3C-silicon carbide [F$\bar{4}$3m, no. 216] (biaxially strained by -1% in the (111) plane) was studied in Tersoff (force field), where its volume equals 10 Å³/atom. Experimentally, unstrained SiC (F-43m) has a volume of 10.35 Å³/atom (diffraction). Within r2SCAN meta-GGA, MgZn2Te3 [P3m1] (-0.8% biaxial strain in the (11-20) plane) is found to have an energy relative to the unstrained cell of 1.030 meV/atom and a mean in-plane stress, positive in tension of -0.659 GPa. Within DFT (PBE), Sn$_2$Mg$_3$As$_2$O$_2$ [I4/mmm, no. 139] is found to have a density of states within about 0.2 eV of the Fermi level of 0.053 states/eV per atom. ZrTi$_3$Si$_8$ [Cm, no. 8] was studied in DFT (PBE) (remark: doubtful: it includes the strain energy of another functional's geometry), where its formation energy equals -0.6 eV/atom. InGa$_2$P$_2$Sb [P3m1, no. 156] was studied in PET-OMAD-S (machine-learned potential), where its lowest optical phonon at the zone centre (negative if imaginary) equals 47.38 cm⁻¹. anti-K2NiF4-type Sr$_4$Sb$_2$O was studied in DFT (PBE), where its formation energy equals -1.6 eV/atom. wurtzite SiGe [P63mc] was studied in DFT-LDA, where its formation energy equals 0.0 eV/atom. Hf$_4$AlN$_3$ [P6$_3$/mmc, no. 194] was studied in PET-OMAD-S (machine-learned potential), where its shear modulus (Hill average) equals 113.9 GPa, its Young's modulus (Hill average) equals 283.8 GPa, its elastic constant C11 equals 331.9 GPa, its elastic constant C12 equals 108.5 GPa, its elastic constant C13 equals 125.5 GPa and its elastic constant C33 equals 294.4 GPa. orthorhombic zinc germanium nitride (+1.5% uniaxial deformation along [010]) was studied in CHGNet 0.3.0 (machine-learned potential), where its volume equals 12 Å³/atom. When unstrained ZnGeN2 (Pna21) is measured, the volume is 11.40 Å³/atom (diffraction). A two-dimensional structure of SnGeS$_2$Se$_2$ (uniaxial strain of +1% parallel to the shortest primitive vector) was studied in r2SCAN meta-GGA, where its transverse strain in the plane equals -0.269 %. Mg2InAlO5 [P63/mmc] was studied in r2SCAN meta-GGA, where its volume equals 11 Å³/atom. rutile germania [P4$_2$/mnm, no. 136] (biaxially strained by +0.8% in the (001) plane) was studied in r2SCAN meta-GGA (remark: without LO-TO splitting), where its highest zone-center phonon equals 840 cm-1. Experiment gives unstrained GeO2 (rutile, P42/mnm) a highest zone-centre phonon of 870 cm⁻¹ (single crystal, nonpolarized backscattering Raman). Within DFT (PBE), Al$_2$PAs [R3m, no. 160] (biaxially strained by +1.2% in the (0001) plane) (remark: without LO-TO splitting) is found to have a highest zone-center phonon of 407 cm-1. 9R lithium metal was studied in PET-MAD-S 1.6 (machine-learned potential) (remark: without LO-TO splitting), where its highest zone-center phonon equals 282 cm-1. Nb$_2$S$_3$Se [P3m1, no. 156] was studied in r2SCAN+rVV10, where its density of states within about 0.2 eV of the Fermi level equals 0.851 states/eV per atom. sodium peroxide [P6$_3$/mmc, no. 194] was studied in MACE-MPA-0 (machine-learned potential), where its formation energy equals -0.8 eV/atom. Measurements on Na2O2 (P-62m) find a formation enthalpy of -510.9 kJ/mol (298 K).